Computed values

Q: What does r2SCAN meta-GGA give for B3As2PO12 (C2)?
A: The computed band gap is 5.50 eV.

Task: estimate the HSE06 hybrid DFT result for trigonal Cd4MgCaSb4 (P-3m1).
Answer: computed band gap 0.00 eV

Task: estimate the DD-r²SCANH with spin-orbit coupling result for tetragonal ordered Hg0.5Zn0.5S2C2N2 (I-4).
Answer: computed band gap 4.86 eV

Task: estimate the rev-vdW-DF2 result for monoclinic BiCaS2I (C2/m).
Answer: computed band gap 1.61 eV

Task: estimate the r2SCAN meta-GGA result for YCBr (C2/m).
Answer: computed band gap 0.00 eV
In the lab, it shows a band gap of 0 eV (a metal, no gap).

Q: What does r²SCAN+D4 give for tetragonal WSF4 (I4mm)?
A: The computed band gap is 3.67 eV.

Q: What does HSE06 hybrid DFT give for CuHS (P2/c)?
A: The computed band gap is 2.70 eV.

Q: What does HSE06 hybrid DFT give for CaGa2Br5Cl (P212121)?
A: The computed band gap is 4.58 eV.

Task: estimate the HSE06 hybrid DFT result for ZnGaSnP3 (Cc).
Answer: computed band gap 1.86 eV

Q: What does HSE06 hybrid DFT give for TlAcTe2 (I41/amd)?
A: The computed band gap is 1.62 eV.

Task: estimate the r²SCAN+rVV10 result for monoclinic LiCl3 (C2/m).
Answer: computed band gap 2.23 eV

Task: estimate the HSE06 hybrid DFT result for NaO2H (Cm).
Answer: computed band gap 4.74 eV

Q: What does HSE06 hybrid DFT give for orthorhombic lanthanum orthotantalate?
A: The computed band gap is 4.95 eV.

Task: estimate the r2SCAN meta-GGA result for CaPtSn (F-43m).
Answer: computed band gap 0.00 eV

Q: What does DD-r²SCANH with spin-orbit coupling give for rhombohedral LuAlB2O6 (R-3)?
A: The computed band gap is 9.61 eV.

Q: What does HSE06 hybrid DFT give for CsInCl3 (Fm-3m)?
A: The computed band gap is 1.97 eV.
Experimentally, CsInCl3 (charge-ordered distorted double perovskite, I4/m) has an optical gap of 3.0 eV (300 K, optical absorbance).